AgCu7 (space group P4/mmm), (110) surface, t_film = 9.2 Å by HSE → calculated bandgap energy 0.0 eV
SnTe10Zr (space group Amm2) by rev-vdW-DF2 → calculated bandgap energy 0.0 eV
AlCo5MoNb (space group Amm2) by HISS (remark: doubtful: the cell isn't fully relaxed) → calculated bandgap energy 0.0 eV
Br2Cl4PtTl2 (space group I4/mmm), (101) surface, t_film = 22.8 Å by HISS → calculated bandgap energy 3.1 eV
Tl2ZrBr6 (space group R-3) by DD-r2SCANH → calculated bandgap energy 4.3 eV
Co4Fe3Mn5Si4 (space group P-43m) by PBEsol+DMFT → calculated bandgap energy 0.0 eV
OSc6Sn2 (space group P-3m1), (0001) surface, t_film = 5.1 Å by GGA-PBEsol → calculated bandgap energy 0.0 eV
Pd5Zr3 (space group P4/mmm) by HISS → calculated bandgap energy 0.0 eV
Br4K2Sn (space group C2/m) by HSE → calculated bandgap energy 3.1 eV
Mo2Ta3W (space group P4/mmm), (101) surface, t_film = 6.1 Å by GGA-PBEsol → calculated bandgap energy 0.0 eV
Ag2HfTi (space group P4mm), (110) surface, t_film = 4.7 Å by HSE → calculated bandgap energy 0.0 eV
Ti10Sn7 (space group P-31m), (11-20) surface, 8.1 Å film by GGA-PBEsol → calculated bandgap energy 0.0 eV
CaZn2GaAl (space group Imm2), (100) surface, 10.2 Å film by GGA-PBEsol → calculated bandgap energy 0.0 eV
CuLi5 (space group Amm2) by HSE → calculated bandgap energy 0.0 eV
Ag (space group Fm-3m), (311) surface, 8.6 Å film by HSE → calculated bandgap energy 0.0 eV; vs lab value: bulk Ag (Fm-3m): band gap 0 eV (a metal, no gap)
BBrCl4Sc4 (space group C2/m), (010) surface, t_film = 5.3 Å by HSE → calculated bandgap energy 0.0 eV
S5Sc4Se (space group C2/m) by r²SCAN → calculated bandgap energy 0.4 eV
AgPt5 (space group Pm) by r²SCAN → calculated bandgap energy 0.0 eV
FeGeHf (space group P4/nmm) by r2SCAN-L → calculated bandgap energy 0.0 eV
PtRh2Sc3 (space group P4/mmm), (110) surface, t_film = 9.1 Å by AM05 → calculated bandgap energy 0.0 eV
AuNaSe2 (space group P2_1/c) by HSE → calculated bandgap energy 1.7 eV
YZn9Zr2 (space group R-3m) by GGA-PBEsol → calculated bandgap energy 0.0 eV
Ru3Ir2NiAl2 (space group P4/mmm) by HSE → calculated bandgap energy 0.0 eV
Ba4Se3Te (space group I4/mmm) by DD-r2SCANH → calculated bandgap energy 3.2 eV